Calculations on InGa$_{2}$PAs$_{2}$ (I$\bar{4}$m2) with PBEsol yield a volume of 23 Å³ per atom.
With PET-MAD-S 1.6 (machine-learned potential), we obtain for NbC (niobium carbide) (P6$_{3}$mc) a volume of 14 Å³ per atom. As measured, NbC (Fm-3m) has a volume of 11.16 Å³/atom (diffraction).
Calculations on BaPb$_{2}$C$_{2}$O$_{6}$F$_{2}$ (R$\bar{3}$m) (-0.75% biaxial strain in the (10-10) plane) with rev-vdW-DF2 yield a volume of 14 Å³ per atom. Experiment gives unstrained BaPb2C2O6F2 (R-3m) a volume of 14.03 Å³/atom (293 K, diffraction).
With PBE+D3(BJ), we obtain for Pt$_{2}$SSe$_{3}$ (Cm) (+1.6% biaxial strain in the (100) plane) a volume of 19 Å³ per atom.
Calculations on ScN (scandium nitride) (P6$_{3}$/mmc) (-0.75% biaxial strain in the (0001) plane) with PET-OMat-S (machine-learned potential) yield a volume of 13 Å³ per atom. In experiments on unstrained ScN (Fm-3m), the volume is 10.94 Å³/atom (diffraction).
Calculations on 4H-silicon carbide (P6$_{3}$mc) (+1% biaxial strain in the (11-20) plane) with GFN1-xTB (tight binding) yield a volume of 11 Å³ per atom. In the lab, unstrained SiC (24-layer polytype, R3m) shows a volume of 10.37 Å³/atom (diffraction).
Calculations on Y3Sc4N7 (R-3m) (R-3m order with 29% unlike pairs) with r²SCAN yield a volume of 13 Å³ per atom.
With SevenNet-0 (machine-learned potential), we obtain for Na2IrO3 (C2/m) (+2.4% uniaxial strain along [010]) a volume of 12 Å³ per atom.
With PBE, we obtain for Ca$_{2}$Hf$_{2}$GeCl$_{5}$ (Immm) (remark: doubtful: it relaxed to a cell whose proportions differ from the given one's by over 8%) a volume of 25 Å³ per atom.
Calculations on CsLiTa2O6 (R3m) with PBEsol yield a volume of 13 Å³ per atom.
Calculations on double perovskite Cs2AgInBr6 (Fm-3m) with r²SCAN yield a volume of 34 Å³ per atom.
With rigid-ion Morse (force field), we obtain for Ba3ZrTi2O9 (P4mm) (-1.2% uniaxial strain along [100]) a volume of 13 Å³ per atom.
With PBEsol, we obtain for In$_{2}$GaAlO$_{6}$ (Cm) (-2% biaxial strain in the (001) plane) a volume of 11 Å³ per atom.
Calculations on hexagonal tungsten mononitride (P$\bar{6}$m2) with PBE yield a volume of 10 Å³ per atom. In experiments on it, the volume is 10.23 Å³/atom (diffraction).
Calculations on NbMoSe3S (P3m1) with PBE+D3(BJ) yield a volume of 20 Å³ per atom.
With vdW-DF-C09, we obtain for ScTaO4 (Pc) (at 12 GPa) a volume of 10 Å³ per atom.
Calculations on Ruddlesden-Popper Sr2ZrO4 (I4/mmm) (at 8 GPa) with rigid-ion Morse (force field) yield a volume of 15 Å³ per atom.
With PBEsol, we obtain for Ga2NAs (P3m1) a volume of 17 Å³ per atom.
With PBE+U, we obtain for Ca$_{3}$NdMn$_{4}$O$_{12}$ (Pm) a volume of 11 Å³ per atom.
With SevenNet-0 (machine-learned potential), we obtain for akimotoite (MgSiO3) (R-3) a volume of 9 Å³ per atom. As measured, MgSiO3 (R-3) has a volume of 8.75 Å³/atom (diffraction).
Calculations on ZrTiSi$_{4}$ (F222) (+1.6% biaxial strain in the (001) plane) with PET-OMAD-S (machine-learned potential) yield a volume of 15 Å³ per atom.
Calculations on PbSnCSe (P3m1) with LDA yield a volume of 24 Å³ per atom.
With PBEsol, we obtain for quartz (silica) (P3$_{2}$21) (+1.2% biaxial strain in the (0001) plane) a volume of 12 Å³ per atom. In the lab, unstrained SiO2 (P3121) shows a volume of 12.58 Å³/atom (diffraction).
Calculations on MgZnSe$_{2}$ (P3m1) with PBE yield a volume of 25 Å³ per atom.
With PBEsol, we obtain for Mn$_{3}$Ga (Pm$\bar{3}$n) a volume of 11 Å³ per atom.
Calculations on CoNi$_{4}$Si$_{10}$ (I4/mmm) (-3% uniaxial strain along [100]) with PBEsol yield a volume of 13 Å³ per atom.
Calculations on Hf$_{2}$ZrTiO$_{8}$ (I$\bar{4}$) (-2.4% biaxial strain in the (100) plane) with PBEsol yield a volume of 10 Å³ per atom.
Calculations on Mn6AgAlC2 (P4/mmm) with PBEsol yield a volume of 11 Å³ per atom.
With SevenNet-l3i5 (machine-learned potential), we obtain for HfTiN$_{2}$ (C2/m) a volume of 11 Å³ per atom.
Calculations on MgCd$_{2}$SnO$_{4}$ (P3m1) with MACE-MPA-0 (machine-learned potential) yield a volume of 16 Å³ per atom.
Calculations on Cs$_{2}$Cu$_{2}$TiSe$_{4}$ (P4$_{2}$/mcm) (at 0.5 GPa) with PBEsol yield a volume of 26 Å³ per atom. In experiments on Cs2Cu2TiSe4 (P42/mcm) at ambient pressure, the volume is 27.08 Å³/atom (153 K, diffraction).
Calculations on Co$_{2}$Rh (P$\bar{3}$m1) with PET-OMat-S (machine-learned potential) yield a volume of 12 Å³ per atom.